DFT results

* tetragonal Ni1 Ru1 Si2 (P4/mmm, #123): GGA-PBEsol formation energy -0.54 eV/atom
* hexagonal close-packed lanthanum, under biaxial strain of -1.5% in the (10-10) plane: r²SCAN volume 37.2 Å³/atom; vs measured: unstrained La (Fm-3m): volume = 37.13 Å³/atom (diffraction)
* ZnSe (zinc(II) selenide): GGA-PBEsol shear modulus (Hill average) 29.10 GPa, Young's modulus (Hill average) 76.07 GPa, elastic constant C11 90.04 GPa, elastic constant C12 53.42 GPa, elastic constant C44 39.71 GPa, Poisson's ratio (Hill average) 0.307; vs measured: shear modulus = 28.9 GPa (polycrystal, ultrasonic pulse-echo overlap), Young's modulus = 70.3 GPa (polycrystal, CVD), C11 = 89.5 GPa (zinc blende), C12 = 48.8 GPa (298 K), C44 = 40.6 GPa (zinc blende), Poisson's ratio = 0.28 (polycrystal, CVD)
* tetragonal Al2 B1 Ga1 N4 (I-42m, #121), under biaxial strain of -0.8% in the (100) plane: revTPSS calculated band gap 2.94 eV
* rock salt silver(I) chloride (Fm-3m, #225), at 2 GPa: GGA-PBEsol elastic constant C44 3.22 GPa, Poisson's ratio (Hill average) 0.444; vs measured: AgCl (NaCl structure, Fm-3m) at ambient pressure: C44 = 6.25 GPa (single crystal, 298 K); AgCl (rock salt, Fm-3m) at ambient pressure: Poisson's ratio = 0.415 (293 K, Hill average of single-crystal constants, ultrasonic pulse)
* B2 TiRu (Pm-3m): PET-MAD-S 1.6 (machine-learned potential) volume 14.5 Å³/atom; vs measured: volume = 14.42 Å³/atom (diffraction)
* hexagonal Br3 Cs1 V1 (P6_3/mmc, #194): DFT-LDA volume 27.9 Å³/atom; vs measured: volume = 31.36 Å³/atom (diffraction)
* CaO (calcia), +3.6% equibiaxial strain in (001), other strain components zero: GGA-PBEsol hole mass (harmonic mean over directions) 0.840 m_e, energy relative to the unstrained cell 26.52 meV/atom, mean in-plane stress, positive in tension 8.130 GPa
* clausthalite (lead(II) selenide), under biaxial strain of -2.4% in the (001) plane: PBEsol+SOC calculated smallest direct gap 0.371 eV; vs measured: unstrained PbSe (rocksalt, Fm-3m): smallest direct gap = 0.29 eV (300 K)
* Al (aluminum): GGA-PBEsol resistivity times mean free path, ρλ (mean over directions) 5.111 10⁻¹⁶ Ω m²; vs measured: product of resistivity and mean free path = 7.6 10⁻¹⁶ Ω m² (single crystal, by Fuchs' model, residual resistivity against thickness)
* L10 PdZn (P4/mmm, #123): GGA-PBEsol lowest optical phonon at the zone centre (negative if imaginary) 180.2 cm⁻¹
* trigonal C2 Mo1 N1 Zr2 (P3m1, #156): r²SCAN (remark: without LO-TO splitting) highest zone-center phonon frequency 609 cm-1
* TaTiC (R3m), on the lattice of ZrTiC: WC density of states within about 0.2 eV of the Fermi level 0.751 states/eV per atom, mean Fermi velocity 3.403 10⁵ m/s
* hexagonal In1 Pd2 Sb1 (P-6m2, #187): PET-MAD-S 1.6 (machine-learned potential) volume 20.3 Å³/atom
* tetragonal Al5 Cu1 Ta1 W1 (P4/mmm, #123): GGA-PBEsol density of states within about 0.2 eV of the Fermi level 0.379 states/eV per atom, shear modulus (Hill average) 95.61 GPa, Young's modulus (Hill average) 237.3 GPa, elastic constant C11 236.2 GPa, elastic constant C12 152.1 GPa, elastic constant C13 75.25 GPa
* cubic Ag2S (silver(I) sulfide) (Pn-3m, #224): HSE06@PBE calculated band gap 2.76 eV; vs measured: Ag2S (P21/c): band gap = 1.14 eV
* trigonal Be1 Cd1 S1 Se1 (P3m1, #156): GGA-PBE mean electron effective mass 0.19 m_e
* hexagonal Al1 Ru1 (P6_3/mmc, #194), using the AlCu cell parameters: r²SCAN resistivity from phonons at 300 K (in the basal plane) 22.25 μΩ cm, resistivity from phonons at 300 K (along c) 4.558 μΩ cm, electron-phonon coupling constant λ 0.392, electrons' mean free path at 300 K 6.733 nm; vs measured: unstrained Al1 Ru1 (Pm-3m): resistivity = 14.3 μΩ cm (polycrystal, 300 K, van der Pauw)
* hcp K (P63/mmc): GGA-PBEsol bulk modulus 4 GPa; vs measured: K (Im-3m): bulk modulus = 3.1 GPa (293 K)
* trigonal Al1 In2 N3 (P3m1, #156): DFT-LDA hole mass (harmonic mean over directions) 0.192 m_e
* trigonal C1 Hf1 Mo1 (P3m1, #156): GGA-PBEsol density of states within about 0.2 eV of the Fermi level 0.676 states/eV per atom, mean Fermi velocity 2.193 10⁵ m/s, Drude plasma energy (mean over directions) 2.452 eV, Drude plasma energy (in the basal plane) 2.555 eV, Drude plasma energy (along c) 2.231 eV, resistivity times mean free path, ρλ (mean over directions) 18.54 10⁻¹⁶ Ω m²
* antifluorite Rb2S (Fm-3m), +0.75% uniaxial strain along [001]: PW91 (remark: doubtful) hole mass (harmonic mean over directions) 2.748 m_e
* cubic potassium tantalum oxide, at 10 GPa: GGA-PBEsol lowest optical phonon at the zone centre (negative if imaginary) 129.1 cm⁻¹
* hexagonal Ba1 Bi1 Li1 (P6_3/mmc, #194): GW (G0W0@PBE) calculated smallest direct gap 1.046 eV